Simulation summary

Pt2Ni3Cu5 (C2/m), -1.5% uniaxial strain along [100] by PET-OMat-S (machine-learned potential) -> strain energy E_s 1.889 meV per atom, uniaxial normal stress (compression negative) -3.284 GPa
O4SiTi (F-43m) by SevenNet-l3i5 (machine-learned potential) -> atomic volume 21.0 A^3/atom
Ag3Co3Sn2 (R3m) by PBE -> atomic volume 15.9 A^3/atom
O6PbSrTi2 (Fm-3m), lattice fixed to that of BaSrTi2O6 by PBEsol -> VRH shear modulus G 99.96 GPa, Hill Young's modulus E_H 250.7 GPa, C11 298.8 GPa, C12 105.2 GPa, C44 102.1 GPa
TiAl3-type Ga3Ta, +2% biaxial (001) strain at constant perpendicular cell length by PBE (remark: without LO-TO splitting) -> ω_max(Γ) 209 cm^-1
AlGaO3 (R3c), +1.5% biaxial (0001) strain at constant perpendicular cell length by PBEsol -> strain energy E_s 6.911 meV per atom, average of the two in-plane principal stresses (tension taken as positive) 8.340 GPa
Te (C2/m) by PBEsol -> atomic volume 31.2 A^3/atom; vs experiment: Te (P3121): volume = 33.99 Å³/atom (diffraction)
hexagonal La2O3 (P-3m1), +3% (0001) biaxial strain by PBEsol -> static relative permittivity 31.6; vs experiment: unstrained La2O3 (hexagonal, P-3m1): static permittivity = 30
Cd6S5Se (Cm), +3% biaxial (001) strain at constant perpendicular cell length by RPBE -> strain energy E_s 15.23 meV per atom, average of the two in-plane principal stresses (tension taken as positive) 2.707 GPa
Pt4ScZr (F-43m), lattice fixed to that of ScZrIr4 by PBEsol -> N(E) within ~0.2 eV of E_F 0.683 states/eV per atom
Cd2Hg2S3Se (P3m1), +2% (10-10) biaxial strain by WC -> calculated VBM–CBM gap 0.00 eV
rutile O2Sn (P42/mnm), +1.5% uniaxial deformation along [100], cell otherwise fixed by PW91 -> strain energy E_s 1.656 meV per atom, uniaxial normal stress (compression negative) 3.172 GPa
NbSe8W3 (Imm2) by GFN1-xTB (tight binding) -> N(E) within ~0.4 eV of E_F 0.304 states/eV per atom
AlBi2FeO6 (R3), +3% uniaxial deformation along [0001], cell otherwise fixed by PBE (remark: doubtful) -> electron effective mass 6.66 m₀
Cd2Li2MnSi3 (Pn-3m) by PBE -> atomic volume 17.3 A^3/atom
ReS2Se2Ta (P3m1) by rev-vdW-DF2 -> formation enthalpy -0.64 eV atom⁻¹
Bi3Se2Te (P-3m1), -1.5% (0001) biaxial strain by PBE+D3(BJ) -> atomic volume 30.0 A^3/atom
AsIn4P3 (Cm) by PBEsol -> atomic volume 26.1 A^3/atom
NaLiMn4O8 (Pmmn) by r²SCAN -> total magnetic moment per atom 1.00 μ_B/atom
CoCu (R-3m) by SevenNet-l3i5 (machine-learned potential) -> atomic volume 11.5 A^3/atom
PbTe2Zn (P-4m2) by HSE06 -> calculated lowest direct band-gap energy E_dir 1.782 eV
B2Mn (P6/mmm) by rSCAN -> total magnetic moment per atom 0.00 μ_B/atom; vs experiment: saturation moment per atom = 0.0833 μB (AlB2 type, bulk magnetic measurements)
MoSe4W (P-3m1), uniaxial strain ε = +1.2% along [11-20] by PBE -> orientationally averaged effective hole mass (harmonic average) 0.892 m₀
Hf2N5Nb2Zr (Imm2) by r²SCAN+SOC -> N(E) within ~0.2 eV of E_F 0.388 states/eV per atom